SevenNet-0 (machine-learned potential) run on Bi2CaO3S (space group Cm) finished: average volume per atom = 21 A^3/atom
HSE06 run on Ag5Sn (space group R32) (remark: doubtful: the k-mesh, or the interpolation on it, may be too coarse) finished: mean density of states in a window of roughly ±0.2 eV centred on EF = 0.246 states/eV per atom
GGA-PBEsol run on CrRuTa2 (space group Fm-3m) finished: mean density of states in a window of roughly ±0.2 eV centred on EF = 0.305 states/eV per atom, average band velocity magnitude at EF = 4.727 10⁵ m/s, shear modulus (VRH average) = 112.9 GPa, Hill-averaged Young's modulus = 296.4 GPa, C11 = 488.8 GPa, C12 = 152.2 GPa
r²SCAN run on ordered Ge0.5Sn0.5PbC (space group P3m1) finished: formation energy from the elements = 0.9 eV per atom
PBEsol+SOC run on RbS4TlY2 (space group P-6m2) finished: Debye temperature (elastic) = 267.8 K
SCAN+rVV10 run on IrO2 (space group P42/mnm) finished: average volume per atom = 11 A^3/atom [measured: volume 10.68 Å³/atom (diffraction)]
GGA-PBEsol run on AlNbO4 (space group F-43m), cell parameters taken from GaNbO4 finished: wavenumber of the lowest-lying optical phonon at the Brillouin zone centre (negative if imaginary) = 133.8 cm-1
HSEsol run on NbRuSb half-Heusler, -1.2% equibiaxial strain in (001) finished: calculated electronic band gap = 0.9 eV
GGA-PBEsol run on InPtTiZn (space group F-43m) finished: average volume per atom = 16 A^3/atom
optB88-vdW run on B2 AlRu (space group Pm-3m), strained +3% in shear between [001] and [110] finished: wavenumber of the lowest-lying optical phonon at the Brillouin zone centre (negative if imaginary) = 273.9 cm-1
r²SCAN run on LaHgS2 (space group Pmma), on the lattice of LaAuS2 finished: mean nearest-neighbour distance = 2.756 Å, Hg-site bond length averaged over the 2 nearest neighbours = 2.605 Å
r2SCAN+SOC run on CGeSi8 (space group R3m) finished: formation energy from the elements = 0.2 eV per atom